| formula | space group | theory | result | expt. |
|---|---|---|---|---|
| ScTlP2S7 | C2 | DFT-HSE06 | calculated least direct gap 3.02 eV | - |
| CoFeF7 | P-1 | DFT-r2SCAN | calculated least direct gap 0.42 eV | - |
| Cd2AgF6 | C2/m | DFT-r2SCAN | calculated least direct gap 1.36 eV | - |
| Hf7O8N4 | P1 | DFT-HSE06 | calculated least direct gap 4.64 eV | - |
| MnKI4 | Fdd2 | DFT-PBE | calculated least direct gap 0.62 eV | - |
| MgBaH4 | Cmcm | DFT-HSE06 | calculated least direct gap 3.60 eV | - |
| K3BSe3 | P21/m | DFT-HSE06 | calculated least direct gap 3.21 eV | - |
| Te4O11F2 | C2/c | DFT-r2SCAN | calculated least direct gap 1.77 eV | - |
| RaN6 | C2/c | DFT-HSE06 | calculated least direct gap 4.54 eV | - |
| Mg2BaP2 | Pnma | DFT-HSE06 | calculated least direct gap 1.86 eV | - |
| TiBa4Si3O12 | P1 | DFT-HSE06 | calculated least direct gap 5.76 eV; density 4.38 g/cm³; energy above competing phases 37 meV/atom | - |
| CrLi4N3 | Cmce | DFT-HSE06 | calculated least direct gap 2.01 eV | - |
| GdLiN2H2 | R-3m | r²SCAN+rVV10 | calculated least direct gap 2.37 eV | - |
| WAgF7 | R3 | r²SCAN+rVV10 | calculated least direct gap 2.86 eV | - |
| CsTlF3 | R-3 | DFT-HSE06 | calculated least direct gap 3.98 eV | - |
| PdMnCs2Br6 | Fm-3m | r²SCAN+U+rVV10 | calculated least direct gap 0.73 eV | - |
| ZnNa2SiO4 | I-4 | DFT-HSE06 | calculated least direct gap 5.56 eV; density 3.38 g/cm³; energy above competing phases 11 meV/atom | ZnNa2SiO4 (Pc): density 3.4 g/cm³ (single crystal) |
| NbMg2N3 | Cc | DFT-HSE06 | calculated least direct gap 2.68 eV | - |
| GeAs2Te4 | R-3m | r²SCAN+rVV10 | calculated least direct gap 0.48 eV | - |
| BiK2O2Cl | P2/c | HSE06+D3 | calculated least direct gap 3.09 eV; density 4.29 g/cm³; energy above competing phases 74 meV/atom | - |
| Al2CaSe4 | R-3m | HSEsol | calculated least direct gap 1.65 eV; density 3.79 g/cm³ | - |
| BaTeO3 | P21/m | DFT-HSE06 | calculated least direct gap 3.89 eV | smallest direct gap 3.8 eV (powder, diffuse reflectance) |
| PdRb2ICl5 | I4mm | DFT-HSE06 | calculated least direct gap 1.77 eV | - |
| YLuCl6 | R-3 | r²SCAN0 | calculated least direct gap 7.36 eV; density 3.58 g/cm³; energy above competing phases 19 meV/atom | - |
| AlBaNaP2 | Cmme | HSEsol | calculated least direct gap 2.09 eV; density 3.45 g/cm³; energy above competing phases 22 meV/atom | - |
| Hf2BiRbO6 | Pmm2 | HSEsol | calculated least direct gap 5.06 eV; density 8.88 g/cm³; energy above competing phases 18 meV/atom | - |
| SnMgBaS4 | Ama2 | DFT-HSE06 | calculated least direct gap 3.68 eV | - |
| CoCuRb2Cl6 | I4/mmm | DFT-HSE06 | calculated least direct gap 2.32 eV | - |
| Ba3InTe4I | I4/mcm | DFT-r2SCAN | calculated least direct gap 1.91 eV | - |
| Th3Cu4Ba2S10 | Fmm2 | DFT-HSE06 | calculated least direct gap 1.63 eV | - |
| BiCsF4 | P-3m1 | DFT-HSE06 | calculated least direct gap 6.09 eV | - |
| RbSbF6 | Fm-3m | DFT-PBE | calculated least direct gap 5.31 eV | - |